| Formula | Space group | System | Method | Result | experimental value |
|---|---|---|---|---|---|
| Cd3Hg2Zn2S7 | #160 | - | DFT-PBEsol | frequency of the lowest Γ-point optical mode (negative values denote imaginary frequencies) 18.44 cm⁻¹; directionally averaged lattice thermal conductivity κ_L at 300 K 1.855 W/mK; κ_L (⊥ c, 300 K) 2.107 W/mK; lattice thermal conductivity κ_L along c at 300 K 1.350 W/mK; average lattice thermal conductivity of the isotopically pure crystal at 300 K 1.881 W/mK | - |
| Cd4TeO3 | #215 | - | DFT-r2SCAN | formation energy per atom -0.86 eV per atom | - |
| YLiGa | P63/mmc | at 4 GPa | DFT-HSE06 | average volume per atom 19.9 A^3/atom | - |
| Al5AsSb4 | #160 | under uniaxial strain of +1% in the [1-100] direction | DFT-PBEsol | frequency of the lowest Γ-point optical mode (negative values denote imaginary frequencies) 37.20 cm⁻¹ | - |
| HfMo2N | #65 | using the HfTi2N cell parameters | r²SCAN-L | density of states within about 0.2 eV of the Fermi energy 0.806 states/eV per atom; avg. Fermi velocity v_F 3.222 10⁵ m/s | - |
| Ga3AlPAs3 | #160 | using the In3AlPAs3 cell parameters | DFT-PBEsol | frequency of the lowest Γ-point optical mode (negative values denote imaginary frequencies) 51.16 cm⁻¹ | - |
| Ti2HfNbRu4 | #123 | - | MACE-MPA-0 (machine-learned potential) | bulk modulus B_0 197 GPa | - |
| Mg2Cd3S3Se2 | #160 | -1.5% equibiaxial strain in (0001) | optB88-vdW | average volume per atom 25.6 A^3/atom | - |
| AlN | #136 | +2% (110) biaxial strain, out-of-plane dimension fixed | WC | calculated minimum vertical band gap 3.551 eV | AlN (F-43m): smallest direct gap 5.93 eV (film, spectroscopic ellipsometry) |
| La2AuSi3 | #187 | - | DFT-PBEsol | bulk modulus B_0 94 GPa | - |
| Cd3Ag | #65 | - | SOGGA | frequency of the lowest Γ-point optical mode (negative values denote imaginary frequencies) 59.88 cm⁻¹ | - |
| Nb2MoCo | P4/mmm | - | DFT (LDA) | density of states within about 0.2 eV of the Fermi energy 0.982 states/eV per atom; avg. Fermi velocity v_F 2.903 10⁵ m/s; maximum local spin moment 0.001 μ_B | - |
| Ti2AlN | #194 | -1% equibiaxial strain in (0001) | DFT-HSE06 | average volume per atom 12.7 A^3/atom | - |
| CsKCd2P2 | #12 | - | DFT-HSE06 | calculated band-gap energy 1.02 eV | - |
| ZrWVN2 | #9 | - | SG4 | density of states within about 0.2 eV of the Fermi energy 0.494 states/eV per atom | - |
| ScInSe2 | #194 | - | DFT-HSE06 | average volume per atom 25.5 A^3/atom | - |